Q: What does WC give for spinel ZnFe2O4 [Fd-3m] (spins ferromagnetic) (remark: doubtful)?
A: The DOS near E_F (about ±0.4 eV) is 1.013 states/eV per atom and the max. atomic spin moment m_s is 3.186 μB.
Experiment gives ZnFe2O4 (Fd-3m) an ordered moment of 3 μB (single crystal, for Fe, 6 K, single-crystal neutron diffraction).

Q: What does r2SCAN give for Zr3SiO8 [Immm]?
A: The volume per atom is 11.5 Å³ per atom.

Task: estimate the PBE result for tetragonal HfNbGe2O8 [P-4m2, No. 115] (at 4.5 GPa).
Answer: DOS near E_F (about ±0.4 eV) 0.178 states/eV per atom

Task: estimate the r2SCAN result for trigonal RuNi3Cu2Al4 [P3m1, No. 156].
Answer: DOS near E_F (about ±0.2 eV) 0.467 states/eV per atom

Q: What does PBE0 give for SnSi2O6 [C2]?
A: The calculated lowest direct bandgap is 6.010 eV.

Task: estimate the PBEsol result for tetragonal HfO2 [P42/nmc, No. 137] (biaxially strained by -3% in the (001) plane) (remark: doubtful).
Answer: static ε_r 33.0
Measurements on unstrained HfO2 (phase not stated) find a static permittivity of 25 (bulk value).

Q: What does GW (G₀W₀@PBE) give for orthorhombic InAlPAs [Pmm2, No. 25] (at 0.5 GPa)?
A: The calculated VBM–CBM gap is 1.46 eV.

Task: estimate the PBE result for an ultrathin sheet of SnGeSe4.
Answer: E_vac − E_VBM 5.70 eV

Task: estimate the MACE-MPA-0 (machine-learned potential) result for tetragonal CaTiO2Se [P4/mmm, No. 123].
Answer: bulk elastic modulus 101 GPa

Q: What does r2SCAN give for an ultrathin sheet of Ge2PBr (biaxial in-plane strain ε = -2%) (remark: doubtful)?
A: The effective mass of electrons is 0.44 m0.

Q: What does PBE give for tetragonal Li2TaAsO6 [P4/m, No. 83] (remark: doubtful)?
A: The hole conductivity effective mass (directional harmonic mean) is 1.855 m0.

Task: estimate the HSE06@PBE result for Ga2B2N3As [Pmm2].
Answer: calculated VBM–CBM gap 1.81 eV